DFT results

Rb2K2ZrPo4 (C2/c) by r2SCAN => magnetic moment 0.00 μ_B/atom
delta-AuSn (P63/mmc, no. 194) by r2SCAN => density 11.39 g/cm^3, decomposition energy ΔEd (compound minus competing phases) -33 meV/atom, atomization energy per atom 3.47 eV atom⁻¹, density of states at the Fermi level 0.32 per eV per atom; vs measured: density 11.74 g/cm³ (δ, NiAs type)
S3Sb4Se3 (P21/m, no. 11) by r2SCAN+rVV10 => bulk modulus B0 27 GPa
CO2 (P42/mnm, no. 136) by HSE06 => calculated direct gap Eg^dir 8.80 eV
AlC3NSi3 (P3m1, no. 156) by r2SCAN => magnetic moment 0.00 μ_B/atom
Fe6GaGe (iron gallium germanide) (P4/mmm, no. 123) by r2SCAN => formation enthalpy -0.06 eV atom⁻¹
CuFeSc2O5 (copper iron scandium oxide) (P-6m2, no. 187) by r2SCAN+U (remark: the magnetic order is undecided) => max. atomic moment 3.84 Bohr magnetons, μ_0M_s 0.18 T, E(lowest non-FM order) − E(FM) -232 meV per magnetic atom
ThC (thorium carbide) (P63/mmc, no. 194) by r2SCAN => cell volume per atom 18.6 Å³/atom; vs measured: ThC (Fm-3m): volume 24.46 Å³/atom (diffraction)
CuCoCr2Te6 (copper cobalt chromium telluride) (R3m, no. 160) by r2SCAN+rVV10 => formation enthalpy -0.30 eV atom⁻¹
La3Ag3Al2 (Cm) by r2SCAN => magnetic moment 0.00 μ_B/atom
CaTaWC (calcium tantalum tungsten carbide) (P4/nmm, no. 129) by r2SCAN => density 10.18 g/cm^3, decomposition energy ΔEd (compound minus competing phases) 350 meV/atom, atomization energy per atom 6.40 eV atom⁻¹, density of states at the Fermi level 0.59 per eV per atom
Ga3Mn2Rh6SnZr2 (R3m, no. 160) by r2SCAN => density 9.55 g/cm^3, atomization energy per atom 5.15 eV atom⁻¹, density of states at the Fermi level 0.404 per eV per atom
B3AsP2 (Imm2) by the RPA on formation and cohesion (on r2SCAN's orbitals) => compound formation energy from RPA total energies -0.39 eV atom⁻¹, atomisation energy per atom within the random phase approximation (RPA) 4.77 eV atom⁻¹
LuScCr4Si4 (lutetium scandium chromium silicide) (P4/mmm, no. 123) by r2SCAN => formation enthalpy -0.50 eV atom⁻¹
Ga4O3 (gallium oxide) (P21/c, no. 14) by r2SCAN+rVV10 => formation enthalpy -1.51 eV atom⁻¹
Ag2PtMoTe6 (silver platinum molybdenum telluride) (P21/c, no. 14) by r2SCAN+rVV10 => magnetic moment 0.00 μ_B/atom